{"compound": "orthorhombic CoCu2O3", "space_group": "Cmc21", "method": "DFT-r2SCAN", "formation enthalpy [eV per atom]": -0.8}
{"compound": "hexagonal Pb3Rb", "space_group": "P63/mmc", "method": "DFT-r2SCAN", "net spin moment [μB per atom]": 0.0}
{"compound": "RhCdH", "space_group": "P4/mmm", "method": "DFT-r2SCAN", "cell volume per atom [Å^3/atom]": 12}
{"compound": "CsAuTe", "space_group": "I4/mmm", "method": "HSEsol", "formation enthalpy [eV per atom]": -0.7}
{"compound": "trigonal dysprosium oxysulfide", "space_group": "P-3m1", "method": "r2SCAN+rVV10", "cell volume per atom [Å^3/atom]": 16}
{"compound": "orthorhombic Be2MgO3", "space_group": "Pbcn", "method": "DFT-r2SCAN", "cell volume per atom [Å^3/atom]": 8}
{"compound": "orthorhombic CuSrO2", "experiment": "optical gap 1.42 eV (roughly, for light polarised along the Cu–O chains, at 300 K, by optical absorption and photoreflectance, on a single crystal)", "method": "DFT-r2SCAN", "computed band-gap energy [eV]": 1.1}
{"compound": "triclinic Tc2V3F15", "space_group": "P1", "method": "r2SCAN+U", "net spin moment [μB per atom]": 0.1}